PBEsol gives a neutral vacancy on the As sublattice (V_As) in In3P2As [P3m1] (24-atom supercell) (remark: doubtful: the moment doesn't fit the electron count, so bands are partly filled on this k-mesh) a total spin moment ms of the cell of 0.553 μB and a largest local magnetic moment (spin contribution) of 0.056 μB.
PBE predicts that the (010) surface of Al2GaP2As [Imm2] (11.7 Å film) has a theoretical lowest direct bandgap of 1.650 eV.
PBE predicts that Na2MnCoAs2 [P-4m2] (remark: doubtful) has an a-axis length of 3.963 Å and a c-axis length of 7.095 Å.
vdW-DF gives the (11-20) surface plane of MoSiC2 [P3m1] (slab thickness = 9.4 Å) a work function of 4.54 eV.
PBEsol predicts that the (100) surface plane of VNbS4 [Cmmm] (slab thickness = 4.1 Å) has a work function of 5.41 eV.
PBE predicts that Ti2NF2Br [Pmmm] (remark: doubtful: it includes the strain energy of another functional's geometry) has an enthalpy of formation of -2.19 eV atom⁻¹.
Experimentally, bulk Hf2SSe3 (alloy, P-3m1) has a band gap of 1.35 eV (300 K, optical absorption edge). HSE06@PBE predicts that a sheet of Hf2SSe3 [Pm] (3 layers) has a theoretical electronic band gap of 1.35 eV.
PBE predicts that W2MoSi6 [C222] (remark: doubtful) has a G_Hill of 148.9 GPa, a Hill-averaged Young's modulus of 363.2 GPa, a Voigt-Reuss-Hill Poisson ratio ν_VRH of 0.220, an isotropic aggregate VP of 6.951 km s⁻¹, a polycrystalline shear wave velocity of 4.166 km s⁻¹ and a θD from the mean sound velocity of 574.9 K.